Comparing methods with experiment: thermal expansion at 300 K

### anhydrite (CaSO4) (Cmcm)
| source | value | notes |
|---|---|---|
| DFT-PBEsol | 12.8 10⁻⁶/K | calculated |
| expt. | 12.3 10⁻⁶/K | 295 K, high-temperature X-ray powder diffraction |

### Ti2SnC MAX phase
| source | value | notes |
|---|---|---|
| PBEsol, quasi-harmonic to first order | 7.9 10⁻⁶/K | calculated |
| DFT-PBEsol | 8.1 10⁻⁶/K | calculated |
| DFT-r2SCAN | 8.5 10⁻⁶/K | calculated |
| r2SCAN, quasi-harmonic to first order | 8.2 10⁻⁶/K | calculated |
| expt. | 10 10⁻⁶/K | 211 MAX phase, polycrystal, dilatometry |

### TbB12 (Fm-3m)
| source | value | notes |
|---|---|---|
| r2SCAN, quasi-harmonic to first order | 4 10⁻⁶/K | calculated |
| DFT-r2SCAN | 4.1 10⁻⁶/K | calculated |
| expt. | 3.2 10⁻⁶/K | - |

### α-Ta2C (P-3m1)
| source | value | notes |
|---|---|---|
| PET-OMAD-S (machine-learned potential) | 5.275 10⁻⁶/K | calculated |
| DFT-PBEsol | 4.143 10⁻⁶/K | calculated |
| PBEsol, quasi-harmonic to first order | 4.2 10⁻⁶/K | calculated |
| PBEsol, fully quasi-harmonic | 4.3 10⁻⁶/K | calculated |
| r2SCAN, quasi-harmonic to first order | 4.4 10⁻⁶/K | calculated |
| DFT-r2SCAN | 4.4 10⁻⁶/K | calculated |
| r2SCAN, fully quasi-harmonic | 4.5 10⁻⁶/K | calculated |
| expt. | 7.8 10⁻⁶/K | - |

### calcite LuBO3 (R-3c)
| source | value | notes |
|---|---|---|
| DFT-r2SCAN | 2.47 10⁻⁶/K | calculated |
| PET-OMAD-S (machine-learned potential) | 10.48 10⁻⁶/K | calculated |
| r2SCAN, quasi-harmonic to first order | 3.5 10⁻⁶/K | calculated |
| DFT-PBEsol | 2.225 10⁻⁶/K | calculated |
| PBEsol, fully quasi-harmonic | 3.6 10⁻⁶/K | calculated |
| PBEsol, quasi-harmonic to first order | 3.5 10⁻⁶/K | calculated |
| expt. | 11.69 10⁻⁶/K | along c, 293 K, high-temperature powder XRD |

### double perovskite Sr2AlTaO6
| source | value | notes |
|---|---|---|
| DFT-r2SCAN | 7.5 10⁻⁶/K | calculated |
| expt. | 9.7 10⁻⁶/K | 300 K |
| expt. | 9 10⁻⁶/K | - |

### alpha-Ca
| source | value | notes |
|---|---|---|
| DFT-PBEsol | 20.11 10⁻⁶/K | calculated |
| DFT-PBE | 20.93 10⁻⁶/K | calculated |
| DFT (LDA) | 19.16 10⁻⁶/K | calculated |
| DFT-r2SCAN | 18.8 10⁻⁶/K | calculated |
| PET-OMAD-S (machine-learned potential) | 20.96 10⁻⁶/K | calculated |
| expt. | 22 10⁻⁶/K | α (A1), 273 to 373 K |
| expt. | 22.3 10⁻⁶/K | 298 K, CRC Handbook value |
| expt. | 22.4 10⁻⁶/K | 300 K |
| expt. | 22.14 10⁻⁶/K | α, 273 to 293 K |

### Hf2PbC MAX phase
| source | value | notes |
|---|---|---|
| DFT-r2SCAN | 7.7 10⁻⁶/K | calculated |
| r2SCAN, quasi-harmonic to first order | 7.4 10⁻⁶/K | calculated |
| expt. | 8.3 10⁻⁶/K | 211 MAX phase, polycrystal, dilatometry |